Computed values

Task: estimate the r2SCAN result for AgInTe2 in I-42d.
Answer: ΔHf -0.38 eV per atom
Measurements on it find a formation enthalpy of -115.1 kJ/mol (powder, 298 K, solid-state EMF at 420-489 K).

Task: estimate the WC result for YLuCu₂Te₄ in P2/m (remark: doubtful: it includes the strain energy of another functional's geometry).
Answer: ΔHf -0.79 eV per atom